Computed values

[DFT (r2SCAN)] α-CaB4O7: lattice constant b = 9.876 Å, lattice constant c = 14.391 Å, cell angle β = 121.35 degrees
[DFT (PBEsol)] Sr2SnS3F2 in Pnma: lattice constant b = 18.805 Å, lattice constant c = 5.887 Å [experiment: a = 5.936, b = 18.842, c = 5.949 Å (diffraction, on the paper's own axes)]
[DFT (r2SCAN)] Cr2SiO4 in Fddd: lattice constant b = 9.654 Å, lattice constant c = 11.117 Å [experiment: a = 5.701, b = 9.585, c = 11.165 Å (diffraction, on the paper's own axes)]
[DFT (r2SCAN)] orthorhombic Ba2YCu3O7: lattice constant b = 3.871 Å, lattice constant c = 11.637 Å [experiment: a = 3.82, b = 3.885, c = 11.676 Å (diffraction, on the paper's own axes)]
[DFT (r2SCAN)] K2AgVS4 in Fddd: lattice constant b = 13.048 Å, lattice constant c = 22.348 Å [experiment: a = 5.807, b = 12.939, c = 22.296 Å (diffraction, on the paper's own axes)]
[DFT (PBEsol)] BaLa2In2Se7 in Pbam: lattice constant b = 12.796 Å
[DFT (PBEsol)] WAl4 in Cm: lattice constant b = 17.683 Å, cell angle β = 99.95 degrees
[DFT (r2SCAN)] CdSb-type ZnSb: lattice constant b = 7.740 Å, lattice constant c = 8.140 Å [experiment: a = 6.218, b = 7.741, c = 8.115 Å (diffraction, on the paper's own axes)]